At the PBEsol level, SrFe2TiO6 (P4/mmm) (remark: doubtful) shows a magnetic moment of 0.39 μ_B/atom.
At the r²SCAN level, Na3WN3 (Cc) ((010) biaxial strain, ε_∥ = +1.5%, ε_⊥ = 0) shows a theoretical energy band gap of 1.97 eV.
According to PBEsol, LaLuO3 (lanthanum lutetium oxide) (P3m1) has a lattice parameter a of 3.748 angstrom, a c of 5.873 angstrom, a D_calc of 8.412 g/cm³, a mean NN distance of 2.270 angstrom, a shortest La–neighbor distance in the first coordination shell of 2.324 angstrom and a maximum distance from La to its first-shell neighbors of 2.619 angstrom.
According to r²SCAN, rock-salt CsF (Fm-3m) (+2% biaxial strain in the (001) plane) (remark: without LO-TO splitting) has a highest phonon wavenumber at q = 0 (without LO–TO splitting) of 140 cm-1. As measured, CsF (Fm-3m) has a highest zone-centre phonon of 127 cm⁻¹ (film, far-infrared transmission).
At the PET-OMat-S (machine-learned potential) level, PtPd2NiSi2 (P-4m2) (biaxially strained by +1.5% in the (100) plane) shows a V/N of 15.1 Å^3/atom.
According to LDA, ZrTiCl8 (P2) (biaxially strained by +1.5% in the (001) plane) has a theoretical direct gap E_g,dir of 2.420 eV.
According to PBE, Co2NiSi6 (I4/mmm) ((001) biaxial strain, ε_∥ = +2%, ε_⊥ = 0) has an average DOS within approximately ±0.2 eV of the Fermi level of 0.269 states/eV per atom.
At the PBE level, PdNi2 (P-3m1) shows a formation enthalpy of 0.07 eV per atom.
At the rev-vdW-DF2 level, h-boron nitride (P63/mmc) (ε = -3% along [1-100], all other strain components zero) shows a total energy per atom referenced to zero strain of 23.43 meV per atom and a uniaxial stress (tension positive) of -28.34 GPa.
At the LDA level, Nb2W2Mo (I4/mmm) (biaxially strained by +3% in the (001) plane) shows a strain component in the direction normal to (001) of -2.099 %.
At the PBE+D3(BJ) level, Nb2W2Se7Te (Cm) shows a shortest Te–neighbor distance in the first coordination shell of 2.726 angstrom and a maximum distance from Te to its first-shell neighbors of 2.774 angstrom.
At the LAK level, BaSrPt10 (P6/mmm) (biaxially strained by +2% in the (0001) plane) shows a V/N of 20.4 Å^3/atom.
According to HSE06@PBE, CSi2N4 (P21/m) has a theoretical direct gap E_g,dir of 3.960 eV.
According to PBE, corundum-type titanium sesquioxide has a D_calc of 4.538 g/cm³, a mean NN distance of 2.021 angstrom, a lattice parameter a of 5.100 angstrom, a c of 14.01 angstrom and an average of the 6 shortest interatomic distances from the Ti site of 2.049 angstrom. In the lab, it shows a density of 4.6 g/cm³ (trigonal) and a = 5.139, c = 13.659 Å (D5_1).
According to HSE06@PBE, Mg2TlAlI8 (Cmmm) has a theoretical energy band gap of 0.99 eV.
According to r²SCAN, YScO3 (yttrium scandate) (R-3) has a c33 of 221.8 GPa, a c44 of 76.13 GPa, a ν_H of 0.307, a longitudinal wave speed c_L in a polycrystal of 7.551 km s⁻¹, a shear sound speed (polycrystalline) of 3.984 km s⁻¹ and a Θ_D (elastic) of 562.5 K.
At the LDA level, AlGeSiO6 (P2) (biaxially strained by +1.6% in the (001) plane) shows a V/N of 15.9 Å^3/atom.
According to PBEsol, Li8HfO6 (R-3) has a direction-averaged hole mass m_h (harmonic mean) of 1.225 m_e.
At the RPBE level, Ru2CoPtSi8 (P4mm) shows an average DOS within approximately ±0.4 eV of the Fermi level of 0.424 states/eV per atom.
At the PET-OMAD-S (machine-learned potential) level, ScAlIn2O6 (R3) shows a V/N of 11.2 Å^3/atom.
At the LDA level, SrCdF4 (P4/mmm) shows a conduction-band effective mass of 0.48 m_e.
At the PET-OMat-S (machine-learned potential) level, NbNi9In2 (P4/mmm) (remark: without LO-TO splitting) shows a highest phonon wavenumber at q = 0 (without LO–TO splitting) of 262 cm-1.
According to PBE, Ti6AlBSb (P-6) has a formation enthalpy of -0.45 eV per atom.
According to PBE, CoAg (P-6m2) has a lowest Γ-point phonon frequency excluding acoustic modes (imaginary reported as negative) of 88.15 cm-1.